Crystal; Symmetry; System; Method; Remark; Result; experimental value
Sc2InGaO6; R3; -; MACE-MPA-0 (machine-learned potential); without LO-TO splitting; ω_max(Γ) 617 cm⁻¹; -
Li2TaNbO6; No. 5; [001] axis strained uniaxially by +0.5%; GGA-PBE; -; electron effective mass m* 1.92 mₑ; -
MoSSe; No. 187; -; GGA-PBE; -; calculated min. direct gap 0.858 eV; -
CaLuScTe2Se2; No. 10; -; GGA-PBEsol; -; "crystallographic density D_x 5.654 g/cm^3; average nearest-neighbor distance ⟨d_NN⟩ 2.777 Å; lattice parameter a 6.854 Å; b lattice parameter 4.115 Å; c 7.175 Å; conventional unit cell angle β 102.3 deg"; -
SrPd2As2; No. 139; -; LDA; without LO-TO splitting; ω_max(Γ) 220 cm⁻¹; -
In4GaAs2Sb3; Cm; +1.5% biaxial strain in the (100) plane; GGA-PBEsol; -; "lattice parameter a 14.66 Å; b lattice parameter 4.511 Å; c 11.02 Å; crystallographic density D_x 5.537 g/cm^3; average nearest-neighbor distance ⟨d_NN⟩ 2.641 Å; shortest Sb–X distance (X in the first shell) 2.677 Å"; -
BaTiS2H2; No. 25; -; GGA-PBE; -; harmonic average of the effective mass of holes over crystal directions 0.315 mₑ; -
SrSc2PbO6; No. 123; -; MACE-MPA-0 (machine-learned potential); -; B_0 125 GPa; -
ordered InP0.5As0.5; No. 122; -; GGA-PBEsol; -; "lattice parameter a 5.984 Å; c 11.96 Å; crystallographic density D_x 5.204 g/cm^3; average nearest-neighbor distance ⟨d_NN⟩ 2.572 Å; shortest P–X distance (X in the first shell) 2.552 Å; longest P–neighbour distance in the first coordination sphere 2.552 Å"; -
TiO2; Fd-3m; -2.4% uniaxial strain along [001]; PET-MAD-S 1.6 (machine-learned potential); -; "E(ε) − E(0) 1.261 meV/atom; uniaxial stress (tension positive) -0.662 GPa"; -
ordered Mg0.25Zn0.75S; No. 25; +3% (001) biaxial strain, out-of-plane dimension fixed; HSE06@PBE; -; calculated band-gap energy 3.03 eV; Mg0.25Zn0.75S (alloy, P63mc): band gap 3.95 eV (film, 300 K, optical transmission)
LiCuS; No. 194; -; GGA-PBE; -; lowest optical phonon frequency at Γ (imaginary shown as negative) 49.12 cm⁻¹; -
Ag2Te; No. 139; -; LDA (VWN); -; calculated band-gap energy 0.00 eV; Ag2Te (P21/c): band gap 0.06 eV
AgCu3Ni2Sn2; No. 160; -; GGA-PBE; -; mean atomic volume 14.8 Å³/atom; -
Pb4Zr2Sb2O13; Imm2; -; GLLB-SC; -; electron effective mass m* 0.40 mₑ; -
TiTaSi4; No. 12; -; WC; -; density of states N(E) averaged over approximately E_F ± 0.4 eV 0.407 states/eV per atom; -
InSc5GaN7; No. 8; -; LDA; -; harmonic average of the effective mass of holes over crystal directions 0.647 mₑ; -
CsRbSCl6; No. 129; -; HSE06@PBE; -; calculated band-gap energy 3.03 eV; -
TaNbO5; No. 6; external pressure of 6 GPa; GGA-PBE; -; mean atomic volume 13.7 Å³/atom; -
wurtzite CdSe; No. 186; [0001] axis strained uniaxially by +1%; GGA-PBE; -; mean atomic volume 30.0 Å³/atom; unstrained CdSe (P63mc): volume 28.05 Å³/atom (diffraction)
Hf6FeTeS; P-6; -; PET-OMat-S (machine-learned potential); -; lowest optical phonon frequency at Γ (imaginary shown as negative) 67.88 cm⁻¹; -
Mg3CdS4; Pm-3m; -; HSE06@PBE; -; calculated band-gap energy 1.40 eV; -
GaAlPSb; No. 25; -; PET-OMat-S (machine-learned potential); -; "Voigt–Reuss–Hill shear modulus 35.59 GPa; Hill Young's modulus E_H 88.88 GPa; ν (Hill average) 0.249; Vickers hardness (empirical model) 5.374 GPa; longitudinal sound velocity v_l (polycrystalline) 5.090 km s⁻¹; polycrystalline shear wave velocity 2.944 km s⁻¹"; -
RuPt2Ni; No. 123; [110] axis strained uniaxially by -3.6%; SCAN; -; mean atomic volume 13.1 Å³/atom; -
Ta2SiGe; Pmmm; at 3 GPa; LDA; -; "density of states N(E) averaged over approximately E_F ± 0.2 eV 0.397 states/eV per atom; ⟨v_F⟩ 8.398 10⁵ m/s"; -
Ni3AuCu2Sn2; No. 6; -; GGA-PBEsol; doubtful; longest Cu–neighbour distance in the first coordination sphere 2.858 Å; -
Al4PSbAs2; I-4; +2.4% biaxial strain in the (001) plane; GGA-PBE; -; calculated min. direct gap 0.917 eV; -
YIn3N4; Cmmm; -; PET-MAD-S 1.6 (machine-learned potential); -; mean atomic volume 13.1 Å³/atom; -
Cu2ScGaO4; No. 164; -; GGA-PBE; -; "Voigt–Reuss–Hill shear modulus 48.70 GPa; Hill Young's modulus E_H 130.8 GPa; elastic tensor component C11 198.4 GPa; elastic tensor component C12 73.33 GPa; elastic tensor component C13 93.26 GPa"; -
KZn2BO3Cl2; No. 155; -1.6% equibiaxial strain in (0001); HSE06@PBE; -; calculated min. direct gap 6.111 eV; -
TaMoN2; No. 187; -; PET-OMat-S (machine-learned potential); -; lowest optical phonon frequency at Γ (imaginary shown as negative) 91.34 cm⁻¹; -
BaSrRuO4; No. 107; -4.5% (001) biaxial strain, out-of-plane dimension fixed; LAK; -; calculated band-gap energy 0.00 eV; -